How well do first-principles methods describe C12N2Br2F8 (P21/c)?

Volume: calculated: r2SCAN+D4 13.38 Å³/atom; r2SCAN+rVV10 12.99 Å³/atom | measured: 13.56 Å³/atom (100 K, diffraction)